How well do first-principles methods describe chalcopyrite ZnGeAs2?

Volume. Calculations give 23.23 Å³/atom with vdW-DF-C09, 23.84 Å³/atom with B3LYP, 22.59 Å³/atom with MACE-MPA-0+D3(BJ) (machine-learned potential), 21.87 Å³/atom with PBEsol+D3, 23.75 Å³/atom with LAK, 23.49 Å³/atom with PBE, 22.79 Å³/atom with WC, 22.58 Å³/atom with revTPSS, 23.46 Å³/atom with MACE-MPA-0 (machine-learned potential), 22.53 Å³/atom with r2SCAN, 22.82 Å³/atom with r²SCAN-L, 21.77 Å³/atom with LDA, 22.42 Å³/atom with PBEsol and 22.77 Å³/atom with HSE06. Experiment gives 22.40 Å³/atom (diffraction).

Lattice constant c. Calculations give 11.09 Å with LDA, 11.14 Å with r²SCAN0, 11.21 Å with PBE+D3, 11.2 Å with AM05, 11.36 Å with PBE, 11.2 Å with r2SCAN, 11.13 Å with MS2, 11.21 Å with HSE06, 11.2 Å with PBE0, 11.2 Å with vdW-DF-cx, 11.6 Å with BLYP, 11.2 Å with PBEsol, 11.14 Å with OFR2 and 11.45 Å with rVV10. Experiment gives 11.14 Å (chalcopyrite), 11.15 Å and 11.153 Å (chalcopyrite, 298 K).